Simulation summary

Formula; Symmetry; Case; Theory; Result; measured
Hf8 Ru3 Zn1; P4/mmm, no. 123; -; PBEsol; "elastic tensor component C33 199.7 GPa; elastic tensor component C44 84.65 GPa; νH 0.286; polycrystalline P-wave velocity 4.277 km/s; transverse acoustic velocity vT in polycrystalline form 2.343 km/s; Debye temperature from elastic constants 295.3 K"; -
gurimite (Ba3V2O8); -; -1% biaxial strain in the (0001) plane; PET-OMat-S (machine-learned potential); volume 16.5 Å³ per atom; unstrained Ba3V2O8 (R-3m): volume = 15.79 Å³/atom (diffraction)
Cd2 Pb1 Se4 Zn1; Cm, no. 8; -0.8% biaxial strain in the (010) plane; B3LYP; calculated band-gap energy 1.26 eV; -
Cu1 La1 O1 Se1; P4/nmm, no. 129; -; r2SCAN+D4; direction-averaged hole mass mh (harmonic mean) 0.664 m_0; Cu1 La1 O1 Se1 (P4/nmm): hole mass = 1.6 m_e (film, 1.7e+21 carriers per cm³, Mg-doped, degenerate, Drude analysis with Hall data, free-carrier absorption)
Nb3B4; Immm; +1% biaxial strain in the (100) plane; r2SCAN; "density of states N(E) averaged over approximately EF ± 0.2 eV 0.287 states/eV per atom; strain energy 3.916 meV per atom; mean in-plane normal stress in the tension-positive convention 5.859 GPa"; -
Fe1 Ir1 Nb1 Ni1; Pmmm, no. 47; -3% biaxial strain in the (001) plane; PBEsol; net spin moment 0.34 μ_B/atom; -
AlB2-type NbB2; P6/mmm, no. 191; -; LDA; "density of states N(E) averaged over approximately EF ± 0.2 eV 0.353 states/eV per atom; average band velocity magnitude at EF 8.057 10⁵ m/s"; -
Hf1 Si4 W1 Zr2; Pmm2, no. 25; -; r2SCAN; E_f -0.35 eV/atom; -
WSiO4; Pmmm; Pmm2 order with 50% unlike pairs; PBEsol; volume 9.7 Å³ per atom; -
ordered Sn0.6Ge0.1Si0.3; R3m, no. 160; +1.5% biaxial strain in the (0001) plane; r2SCAN; "lattice parameter a 4.404 Å; c-axis length 53.19 Å; theoretical density 4.847 g/cm³; average nearest-neighbor distance 2.622 Å; min. Si–1NN distance 2.409 Å; longest center-to-vertex distance in the Si coordination polyhedron 2.670 Å"; -
CH2ClI; Pna2_1, no. 33; -0.5% biaxial strain in the (001) plane; LDA; electron band mass 1.53 m_0; -
La2S2HF; P-6m2; on the lattice of La2Se2HF; PBEsol; "elastic tensor component C13 23.67 GPa; elastic tensor component C33 100.5 GPa; elastic tensor component C44 34.86 GPa; νH 0.252; polycrystalline P-wave velocity 4.782 km/s; transverse acoustic velocity vT in polycrystalline form 2.754 km/s"; -